Computed values

Sr2IrPt3Sb4 [P-4m2, No. 115], 193Ir Mössbauer spectroscopy; DFT-r2SCAN; electric quadrupole splitting at the iridium nucleus -0.16 mm/s; electric field gradient V_zz at Ir -1.06 ×10²¹ V/m²; EFG asymmetry parameter η at the Ir site 0.00
MnNpO4(OH)2 [P-1, No. 2]; r2SCAN shifted to the HSE06 gap; direct-transition absorption onset at α = 10 × 10⁴ cm⁻¹ 2.98 eV
SiAs4Te7 [P-3m1, No. 164]; HSE06 with spin–orbit coupling; Seebeck coefficient along a at zero doping and T = 300 K -87 μV/K; Seebeck coefficient along a at zero doping and T = 600 K -86 μV/K; Seebeck coefficient along a at zero doping and T = 900 K -87 μV/K; thermopower S (undoped, c direction, 300 K) 428 μV/K
Ra5IrBr5 [C2/m, No. 12]; r2SCAN+rVV10; electric field gradient V_zz at Ir 36.0 ×10²¹ V/m²; EFG asymmetry parameter η at the Ir site 0.26; magnitude of e²qQ/h at the Ir site 709 MHz; max. NQR freq. (Ir) 359 MHz
K2MnRh2S6 [C2/m]; r2SCAN with spin–orbit coupling; orbital contribution to the Mn magnetic moment with spins oriented along [0.40 0.40 1] 0.001 μ_B; orbital contribution to the Mn magnetic moment with spins oriented along [−0.11 1 −0.88] 0.004 μ_B
antimony telluroiodide [C2/m, No. 12]; revTPSS; formation energy per atom -0.25 eV atom⁻¹ [experiment: formation enthalpy = -55.9 kJ/mol (at 298 K, by electromotive force measurements)]
Ca2Al2Hf2O9 [Pbcn, No. 60], Nb atom occupying a Hf lattice site (Nb_{Hf}); r2SCAN with HSE06 band edges; transition level ε(3−/2−) measured from the VBM 6.77 eV; transition level ε(3−/2−) measured down from the CBM 0.07 eV
LuNbO4 [P2/c], holes; HSE06 with spin–orbit coupling; maximum S²σ/τ at 300 K 6.0 ×10¹⁰ W/(m K² s); maximum S²σ/τ at 600 K 23 ×10¹⁰ W/(m K² s); maximum S²σ/τ at 900 K 37 ×10¹⁰ W/(m K² s)
Y3ZnGe2 [Pnma]; DFT-r2SCAN; E above hull 51 meV atom⁻¹; DOS at E_F 0.40 per eV per atom; band-structure Sommerfeld coefficient γ_band 5.64 mJ/(mol K²)
AgCuAl2Se4 [I-42m, No. 121]; GW (G0W0@r2SCAN); computed band gap 2.02 eV
iridium(IV) sulfide [Pnma, No. 62], hole carriers; r2SCAN with spin–orbit coupling (remark: The undoped crystal's own electrons and holes change the coefficient by 10 μV/K or more up to 10¹⁸ per cm³ at 600 K and up to 10²⁰ at 900 K, and the second set's often at heavier doping and lower temperature too. Those values hang on the gap, and on giving electrons and holes the same relaxation time. r2SCAN usually makes a gap too narrow. HSE06 gives these bands a gap of 1.11 eV); maximum S²σ/τ at 300 K 14 ×10¹⁰ W/(m K² s); maximum S²σ/τ at 600 K 25 ×10¹⁰ W/(m K² s); maximum S²σ/τ at 900 K 32 ×10¹⁰ W/(m K² s)
Ga3SiCN3 [Pm, No. 6]; DFT-r2SCAN; u_rms(Ga) along a at 298 K 0.056 angstrom; Ga rms displacement from equilibrium along b, ⟨u_b²⟩^(1/2), at 298 K 0.056 angstrom; root mean square atomic displacement (Ga, ∥ c, 298 K) 0.055 angstrom; u_rms(Si) along a at 298 K 0.051 angstrom; Si rms displacement from equilibrium along b, ⟨u_b²⟩^(1/2), at 298 K 0.051 angstrom; root mean square atomic displacement (Si, ∥ c, 298 K) 0.051 angstrom
Rb2HgTiS4 [Fddd, No. 70]; r2SCAN+rVV10; magnitude of e²qQ/h at the Hg site 161 MHz; max. NQR freq. (Hg) 81.7 MHz
TiCoRuZn [P4mm]; r2SCAN with spin–orbit coupling; local orbital moment on Ti for spin quantisation along the a axis -0.010 μ_B; local orbital moment on Ru for spin quantisation along the a axis 0.006 μ_B
GaAs covered by a-Al0.6Nb0.4O1.9; DFT-r2SCAN (remark: a learned potential made the glass; this method failed its lab check); density of the dielectric 3.545 g/cm^3; optical dielectric constant of the insulator 3.342
CaCl2·6H2O [P321, No. 150]; r2SCAN+rVV10; single-axis rms displacement u_rms (Ca, 298 K) 0.114 angstrom; single-axis rms displacement u_rms (O, 298 K) 0.142 angstrom; single-axis rms displacement u_rms (H, 298 K) 0.200 angstrom; single-axis rms displacement u_rms (Cl, 298 K) 0.143 angstrom
CaCu3Fe2Sb2O12 [Pn-3, No. 201]; DFT-r2SCAN; Curie temperature 116 K; magnetic transition temperature from mean-field theory (MFT) 159 K; spin wave (SW) bandwidth W_SW 110 meV; spin wave stiffness D 155 meV Å²
CrAsTe4 [P2/m, No. 10]; r2SCAN+rVV10; universal elastic anisotropy index 1.9
zirconium thallium carbide [P6_3/mmc, No. 194], hole carriers; HSE06 with spin–orbit coupling; maximum S²σ/τ at 300 K 1.5 ×10¹⁰ W/(m K² s)
V2Te3 [C2/m, No. 12]; DFT-r2SCAN; maximum magnon velocity v_max 99 km/s; min. magnon speed 18 km/s
CoRh6Ir [P4/mmm, No. 123]; DFT-r2SCAN; magnitude of e²qQ/h at the Ir site 54.1 MHz; max. NQR freq. (Ir) 27.0 MHz
defect spinel Zn2Ti3O8, n-type carriers; HSE06 with spin–orbit coupling; Seebeck coefficient α for a doping density of 1e+21/cm³ at 600 K -58 μV/K
Ni0.875Mg0.125TiO3 [R-3, No. 148], random solid solution; r2SCAN+U; mixing energy -0.6 meV atom⁻¹; net spin moment m_s 0.00 Bohr magnetons per atom
PaSe4Br6 [P-1, No. 2]; r2SCAN+rVV10; formation energy per atom -0.86 eV atom⁻¹